formula, symmetry, measured, method, calculated direct gap E_g^dir [eV]
V2O5 (vanadium(V) oxide), "Fdd2, #43", "V2O5 (Pmmn): smallest direct gap = 2.3 eV (powder, diffuse reflectance)", r2SCAN, 3.05